Calculations on OsN2 (Pnnm) with HSE yield a mean density of states in a window of roughly ±0.4 eV centred on E_F of 0.150 states/eV per atom, a Voigt–Reuss–Hill shear modulus of 266.8 GPa, an aggregate Young's modulus Y (VRH) of 657.0 GPa, a Poisson's ratio (Hill) of 0.231, a speed of sound (longitudinal, polycrystalline) of 7.494 km/s and a transverse acoustic velocity v_T in polycrystalline form of 4.430 km/s.
With WC, we obtain for Nb2Co4AlGa (P4/mmm) (1 + 1 superlattice) a total magnetic moment per atom of 0.5 μB per atom.
Calculations on monoclinic ZrSnS4 (C2/m, No. 12) with rev-vdW-DF2 yield an E_form of -1.0 eV per atom.
Calculations on orthorhombic PdPtIn3Ga (Cmme, No. 67) (1 + 1 superlattice) with r²SCAN yield a mass per unit volume of 9.483 g/cc, a mean nearest-neighbour (NN) spacing of 2.708 Å, a length of lattice vector a of 8.831 Å, a b lattice parameter of 8.978 Å, a lattice constant c of 6.322 Å and a mean Pt–neighbor distance (8 nearest neighbors) of 2.730 Å.
Calculations on a 2D slab of silicon phosphide with r2SCAN+D3(BJ) yield an E_form of -0.1 eV per atom.
As measured, ZnSiO3 (phase not stated) has a formation enthalpy of -1262 kJ/mol. Calculations on rhombohedral zinc metasilicate (R3c, No. 161) with r²SCAN yield an E_form of -2.3 eV per atom.
Calculations on rhombohedral Mo3W3Si2 (R32, No. 155) (1 + 1 superlattice) with GGA-PBEsol yield a mean density of states in a window of roughly ±0.4 eV centred on E_F of 0.454 states/eV per atom, a Voigt–Reuss–Hill shear modulus of 144.2 GPa, an aggregate Young's modulus Y (VRH) of 369.6 GPa, a highest Gamma-point phonon wavenumber of the calculated cell of 334.3 1/cm, a Poisson's ratio (Hill) of 0.282 and a speed of sound (longitudinal, polycrystalline) of 6.088 km/s.
With SevenNet-0 (machine-learned potential), we obtain for orthorhombic Ti6WIr5 (Cmmm, No. 65) (remark: doubtful: it relaxed to a cell whose proportions differ from the given one's by over 8%) an E_form of -0.8 eV per atom.
With MACE-MPA-0 (machine-learned potential), we obtain for tetragonal SrCaGe2O6 (P4/mmm, No. 123) (1 + 1 superlattice) a mean atomic volume of 11 Å3/atom.
With HSE, we obtain for orthorhombic CaCoAuSiGe (Imm2, No. 44) (1 + 1 superlattice) a mean density of states in a window of roughly ±0.4 eV centred on E_F of 0.279 states/eV per atom, a spin polarization ratio near the Fermi energy of -6.40 % and a largest local magnetic moment (spin contribution) of 1.970 Bohr magnetons.
With PET-OMAD-S (machine-learned potential), we obtain for monoclinic LaAlSe2 (Pm, No. 6) a mean atomic volume of 24 Å3/atom.
With GGA-PBEsol, we obtain for trigonal Rh6FeIr (P-3m1, No. 164) (2 + 2 superlattice) a total magnetic moment per atom of 0.5 μB per atom.
In experiments on ScNbO4 (P2/c), the band gap is 4.8 eV (monoclinic wolframite-type, powder, UV-vis diffuse reflectance). Calculations on wolframite-type scandium niobate (P2/c, No. 13) with r2SCANh yield a computed band gap of 4.9 eV.
With MACE-MPA-0 (machine-learned potential), we obtain for tetragonal MgTaPt2 (P4/mmm, No. 123) a Voigt–Reuss–Hill shear modulus of 73.81 GPa, an aggregate Young's modulus Y (VRH) of 190.5 GPa, a second-order elastic constant C11 of 265.0 GPa, a second-order elastic constant C12 of 97.67 GPa, a second-order elastic constant C13 of 116.9 GPa and a second-order elastic constant C33 of 185.1 GPa.
Calculations on rhombohedral SrNi2Ge (R-3m, No. 166) with PET-OMat-S (machine-learned potential) yield an incompressibility of 69 GPa.
Calculations on rhombohedral BaSrLa2N2O2 (R3m, No. 160) (1 + 1 superlattice) with MACE-MPA-0+D3(BJ) (machine-learned potential) yield a mean atomic volume of 19 Å3/atom.